| compound | space group | method | result | lab value |
|---|---|---|---|---|
| β′-As2Te3 | P21/m | r2SCAN+rVV10 | linear pressure coefficient of Eg -229 meV/GPa; calculated volumetric deformation potential of the energy gap 4.59 eV; calculated direct band gap deformation potential ∂Eg,dir/∂ln V 5.08 eV; hydrostatic bulk modulus 20.1 GPa | As2Te3 (C2/m): bulk modulus = 24 GPa (powder, high-pressure X-ray diffraction) |
| La4InSi | P21/m | r2SCAN meta-GGA | volume per atom 31.6 Å^3/atom | - |